Simulation summary

MgZrN2 (No. 141) / r2SCAN / formation energy -1.61 eV per atom
La/Si(3 ML)/GaP(110) / PBEsol / log10 of the density of mid-gap states 13.39 per eV and cm² / work of separation 2.82 J/m²
LuNiGa4 (No. 63) / r2SCAN / density 8.71 g/cm³ / energy above competing phases -2 meV/atom / cohesive energy 3.90 eV/atom / states at Fermi level 0.27 per eV per atom
TiN on 2.1 nm HfO2 and 0.5 nm SiO2, cap plane with 1 Ta, oxygen plane with 3 N, contact plane with 4 Hf / PBEsol interface line-up with HSE06 oxide band edges / effective work function 4.40 eV
Ti2Sb (No. 139) / r2SCAN+rVV10 / largest atomic moment 0.62 μB / magnetisation 0.00 T / size of the spin polarisation at Fermi level 0.0 % / lead of parallel spins over the best other order -4 meV per magnetic atom
LiCaH3 (No. 140) / r2SCAN / volume 9.6 Å³ per atom
orthorhombic perovskite SrPbO3 / r2SCAN+rVV10 / volume 14.6 Å³ per atom; vs lab value: volume = 14.54 Å³/atom (diffraction)
HfZrGe2 (Pmn21), (120) surface / PET-MAD, on structures that it relaxed and DFT didn't (remark: on (120), nearest to Hf) / barrier to splitting gaseous H2 by a learned potential, which relaxed the structures 0.22 eV / barrier to splitting adsorbed H2 by a learned potential, which relaxed the structures 0.64 eV / transition-state energy for splitting H2 by a learned potential, which relaxed the structures 0.22 eV / energy of H2's fragments side by side by a learned potential, which relaxed the structures -0.15 eV
KNiSn3 (No. 107) / r2SCAN+rVV10 / magnetic moment 0.00 μB per atom
Ba3Al5 (No. 194), (0001) surface / PBE / surface energy 0.41 J/m²
SrHF (P42/mmc) / a fit to the RPA's screening (on r2SCAN's bands) / inverse range of the screening 1.30 Å⁻¹
YCo3B2 (P6/mmm) / r2SCAN / density 7.42 g/cm³ / energy above competing phases 34 meV/atom / cohesive energy 5.52 eV/atom / states at Fermi level 0.32 per eV per atom
Cu: the Cu(111) surface with 1 F and 2 S added, structure 967d62 / r2SCAN / energy from the start -0.23 eV
Ba2MnTeO6 (No. 225) / r2SCAN+U / formation energy -2.41 eV per atom
IrTaO4 (No. 13) / r2SCAN / volume 11.2 Å³ per atom
BaThIr7 (No. 166) / PBE / calculated band gap 0.00 eV
perovskite KMgF3 (No. 221) / an estimate of Eu²⁺'s light (r2SCAN+U ΔSCF and a learned potential's force constants, scaled to measurement) / estimated energy of Eu²⁺'s 5d-4f emission 3.73 eV
AgSb2Te4 (No. 160) / r2SCAN+D4 / density 6.93 g/cm³ / states at Fermi level 0.56 per eV per atom
CaFe2O4-type BaGd2O4 / r2SCAN / largest atomic moment 6.85 μB / magnetisation 0.00 T / lead of parallel spins over the best other order -3 meV per magnetic atom
ZnSe, doped with 10^17.3 cm⁻³ Li, grown at 600 °C with anion share 1 / VASP (PBEsol) / log10 of the holes per cm³ 17.22 / supersaturation -0.759 eV
La16Cu15HgO15S16F (No. 82) / HSE06 / volume 17.3 Å³ per atom
CsPt2 (Fd-3m) / PBE / density 12.91 g/cm³ / energy above competing phases 141 meV/atom / cohesive energy 3.81 eV/atom / states at Fermi level 0.46 per eV per atom
NpOS (No. 129), face: (0 0 1) / r2SCAN / share of the equilibrium shape on {001} 34 %
TlLuS2 (No. 166) / r2SCAN+rVV10 / magnetic moment 0.00 μB per atom
HfZrO2 (P321) / r2SCAN / density 9.90 g/cm³ / cohesive energy 7.28 eV/atom / states at Fermi level 0.02 per eV per atom
Y2Al5C5 (No. 160), He_i / r2SCAN / binding energy of one added He atom -2.11 eV / volume that one added He atom takes up 3.7 Å³ / change of the cell's net moment with one He atom added 0.00 μB
NaTaO2 (No. 194) / r2SCAN / magnetic moment 0.00 μB per atom
Si: silicon with 3 Si removed, in charge state −1, structure 445951 / our DFT code (PBEsol) / energy from the start -0.26 eV
ZrO2: monoclinic ZrO2 with 2 C and 1 Y added, and 1 Zr removed, in charge state −1, structure 319a53 / r2SCAN / energy from the start -4.15 eV
ScPb (No. 225) / r2SCAN+rVV10 / magnetic moment 0.00 μB per atom
Ga3InAs4 under +1.6% strain / PBEsol / energy above the binaries 17.3 meV per atom
NdNi2As2 (No. 139), face: (0 0 1) / a learned potential, on slabs that it relaxed and DFT didn't / mean surface energy of the equilibrium shape, from slabs that a learned potential relaxed and DFT didn't 1.09 J/m² / share of the equilibrium shape on its main form of face, from slabs that a learned potential relaxed and DFT didn't 76 % / flatness of the equilibrium shape, from slabs that a learned potential relaxed and DFT didn't 1.54 / elongation of the equilibrium shape, from slabs that a learned potential relaxed and DFT didn't 1 / sphericity of the equilibrium shape, from slabs that a learned potential relaxed and DFT didn't 0.87 / share of the equilibrium shape on {001}, from slabs that a learned potential relaxed and DFT didn't 0.0 %